First-principles data

According to vdW-DF-C09, a neutral gallium-on-iridium antisite defect (Ga<sub>Ir</sub>) in GaIr<sub>2</sub>NiZn<sub>2</sub>Zr<sub>3</sub> (space group No. 8) (27-atom cell) has a density of states within about 0.4 eV of the Fermi level of 0.577 states/eV per atom. At the EAM (force field) level, AgCu<sub>3</sub>Ti<sub>4</sub>Zr<sub>4</sub> (space group No. 107) (remark: doubtful: it relaxed to a cell whose proportions differ from the given one's by over 8%) shows a shear modulus (Hill average) of 30.35 GPa, a Young's modulus (Hill average) of 83.64 GPa, a highest zone-centre vibration of the computed cell of 267.0 cm⁻¹, a Poisson's ratio (Hill average) of 0.378, a longitudinal speed of sound in a polycrystal of 4.800 km/s and a transverse speed of sound in a polycrystal of 2.125 km/s. According to HISS, the (100) surface of Cs2PdI2Cl4 (space group I4/mmm) (4.0 Å film) has a calculated smallest direct gap of 2.745 eV. According to r2SCAN+rVV10, nickel monoboride (NiB) (space group No. 63) has a density of states within about 0.4 eV of the Fermi level of 0.288 states/eV per atom. According to DFT (LDA), Co<sub>2</sub>YZr (110) (space group No. 123) (4.5 Å film) (remark: doubtful) has a density of states within about 0.2 eV of the Fermi level of 1.056 states/eV per atom. At the mBEEF level, Heusler AlCu<sub>2</sub>Ti shows a density of states within about 0.4 eV of the Fermi level of 0.418 states/eV per atom. At the SevenNet-l3i5 (machine-learned potential) level, NbMo2C3 (space group P-62c) shows an energy of formation of -0.14 eV per atom. According to HSE12s, tantalum incorporated on the indium sublattice (Ta<sub>In</sub>) in chalcopyrite copper indium diselenide (space group No. 122) (1 in 8) has a calculated widest gap near the Fermi level of 0.536 eV, a calculated gap between filled and empty levels of 0.299 eV, a net spin moment of the cell of 2 μB and a largest spin moment on one atom of 1.234 μB. When undoped CuInSe2 (chalcopyrite, I-42d) is measured, the band gap is 1.04 eV (single crystal, 300 K, spectroscopic ellipsometry). According to hybrid DFT (HSE06), the (10-11) surface of Mg3Au2Ag2 (space group R-3m) (11.7 Å film) (remark: doubtful: it includes the strain energy of another functional's geometry) has a surface energy of 1.10 J/m². According to SevenNet-l3i5 (machine-learned potential), a neutral Hg vacancy (site 6 of 6) in CdHg6Te7 (space group Cm) (42-atom cell, from the pure elements) has a defect formation energy of 0.79 eV. At the hybrid DFT (HSE06) level, BaPbUCoO6 (space group F-43m) shows a largest spin moment on one atom of 2.632 μB. According to MACE-MPA-0 (machine-learned potential), CNSc<sub>4</sub> (space group No. 12) has a bulk modulus of 95 GPa. At the hybrid DFT (HSE06) level, BaCuPt (space group No. 187) shows a density of states within about 0.4 eV of the Fermi level of 0.301 states/eV per atom. At the LDA+SOC level, the (11-20) surface of SrRuNiO6 (space group P312) (5.0 Å film) shows an electron affinity of 6.16 eV. At the hybrid DFT (HSE06) level, FeZn<sub>2</sub> (110) (space group No. 63) (10.2 Å film) (remark: doubtful: it includes the strain energy of another functional's geometry) shows a surface energy of 1.47 J/m². According to BEEF-vdW, As<sub>4</sub>Ti<sub>4</sub>Zr<sub>3</sub> (space group No. 71) has a density of states within about 0.4 eV of the Fermi level of 0.691 states/eV per atom. At the DFT (PBEsol) level, AgIn<sub>2</sub>Sn<sub>2</sub> (100) (space group No. 107) (13.0 Å film) shows a work function of 4.07 eV. According to DFT (r2SCAN), aluminum incorporated on the boron sublattice (Al<sub>B</sub>) (site 2 of 3) in B<sub>3</sub>KS<sub>5</sub> (space group No. 1) (1 in 12) has a substitution energy of -0.95 eV. According to DFT (PBEsol), O<sub>4</sub>TiW (space group No. 4) has a density of states within about 0.4 eV of the Fermi level of 0.390 states/eV per atom. According to PBEsol+D3, a neutral arsenic-site vacancy (V<sub>As</sub>) (site 3 of 5) in ordered In<sub>0.875</sub>Ga<sub>0.125</sub>P<sub>0.375</sub>As<sub>0.625</sub> (space group No. 1) (32-atom cell, from the pure elements) (remark: doubtful: it includes the strain energy of another functional's geometry) has a defect formation energy of 2.53 eV. At the DFT (r2SCAN) level, phosphorus incorporated on the sulfur sublattice (P<sub>S</sub>) in ordered CdS<sub>0.25</sub>Se<sub>0.75</sub> (space group No. 25) (1 in 4) shows a substitution energy of 2.45 eV. At the SevenNet-0 (machine-learned potential) level, pyrite-type lead dioxide (110) (space group No. 205) (7.6 Å film) shows a surface energy of 0.76 J/m². According to hybrid DFT (HSE06), a neutral sulfur-on-selenium antisite defect (S<sub>Se</sub>) (6-fold site) in Cu<sub>2</sub>HfSSe<sub>2</sub> (space group No. 2) (24-atom cell, from the pure elements) has a defect formation energy of -0.10 eV. At the MS0 level, indium incorporated on the gallium sublattice (In<sub>Ga</sub>) in CsGaSe<sub>2</sub> (space group No. 15) (1 in 8) shows a calculated widest gap near the Fermi level of 3.038 eV and a calculated gap between filled and empty levels of 3.038 eV.